Computed values

Q: What does AFQMC on the volume (with the RPA's size correction and r²SCAN's curve) give for monoclinic Al2Ge2O7 [C2/c]?
A: The bulk modulus from auxiliary-field quantum Monte Carlo is 116 GPa and the AFQMC equilibrium volume is 11.48 Å³ per atom.
In experiments on Al2Ge2O7 (C2/c), the volume is 11.39 Å³/atom (diffraction).

Q: What does AFQMC on the volume (with the RPA's size correction) give for rhombohedral magnesium zirconate [R3c]?
A: The bulk modulus from auxiliary-field quantum Monte Carlo is 163.9 GPa, the AFQMC equilibrium volume is 11.50 Å³ per atom and the relative AFQMC correction to the equilibrium volume is 0.1 %.

Task: estimate the AFQMC on the volume (with the RPA's size correction) result for orthorhombic magnesium hydroxyfluoride [Pnma].
Answer: bulk modulus from auxiliary-field quantum Monte Carlo 69 GPa, AFQMC equilibrium volume 9.03 Å³ per atom and relative AFQMC correction to the equilibrium volume 0.6 %
Measurements on Mg(OH)F (Pnma) find a volume of 9.10 Å³/atom (diffraction).

Task: estimate the AFQMC on the volume (with the RPA's size correction) result for tetragonal Ba2SeO5 [I4mm].
Answer: bulk modulus from auxiliary-field quantum Monte Carlo 62.2 GPa, AFQMC equilibrium volume 16.78 Å³ per atom and relative AFQMC correction to the equilibrium volume -2.2 %

Q: What does AFQMC on the volume (with the RPA's size correction and r²SCAN's curve) give for hexagonal zinc metatitanate?
A: The bulk modulus from auxiliary-field quantum Monte Carlo is 179.2 GPa and the AFQMC equilibrium volume is 10.34 Å³ per atom.

Task: estimate the AFQMC on the volume (with the RPA's size correction) result for antiperovskite trisodium oxybromide.
Answer: bulk modulus from auxiliary-field quantum Monte Carlo 30.5 GPa, AFQMC equilibrium volume 18.80 Å³ per atom and relative AFQMC correction to the equilibrium volume 0.8 %
When it is measured, the bulk modulus is 58.6 GPa (cubic).

Task: estimate the AFQMC on the volume (with the RPA's size correction) result for tetragonal Ca2GeSiN4 [I-42m].
Answer: bulk modulus from auxiliary-field quantum Monte Carlo 144.9 GPa, AFQMC equilibrium volume 13.20 Å³ per atom and relative AFQMC correction to the equilibrium volume 0.8 %

Q: What does AFQMC on the volume (with the RPA's size correction) give for monoclinic LiAgGaF5 [C2/c]?
A: The bulk modulus from auxiliary-field quantum Monte Carlo is 41.7 GPa, the AFQMC equilibrium volume is 12.80 Å³ per atom and the relative AFQMC correction to the equilibrium volume is 1.6 %.

Task: estimate the AFQMC on the volume (with the RPA's size correction) result for cubic NaCaP [F-43m].
Answer: bulk modulus from auxiliary-field quantum Monte Carlo 41.6 GPa, AFQMC equilibrium volume 25.73 Å³ per atom and relative AFQMC correction to the equilibrium volume 0.9 %

Task: estimate the AFQMC on the volume (with the RPA's size correction) result for Sr2Sb2O7 [Imma].
Answer: bulk modulus from auxiliary-field quantum Monte Carlo 153.1 GPa, AFQMC equilibrium volume 13.54 Å³ per atom and relative AFQMC correction to the equilibrium volume -0.7 %

Task: estimate the AFQMC on the volume (with the RPA's size correction and r²SCAN's curve) result for monoclinic CaY2Te2Se2 [P2/m].
Answer: bulk modulus from auxiliary-field quantum Monte Carlo 40.5 GPa and AFQMC equilibrium volume 31.20 Å³ per atom

Q: What does AFQMC on the volume (with the RPA's size correction) give for geikielite (magnesium metatitanate) [R-3]?
A: The bulk modulus from auxiliary-field quantum Monte Carlo is 162.8 GPa, the AFQMC equilibrium volume is 10.24 Å³ per atom and the relative AFQMC correction to the equilibrium volume is 0.1 %.
When MgTiO3 (R-3) is measured, the bulk modulus is 161 GPa (single crystal, high-pressure single-crystal X-ray diffraction) and the volume is 10.25 Å³/atom (diffraction).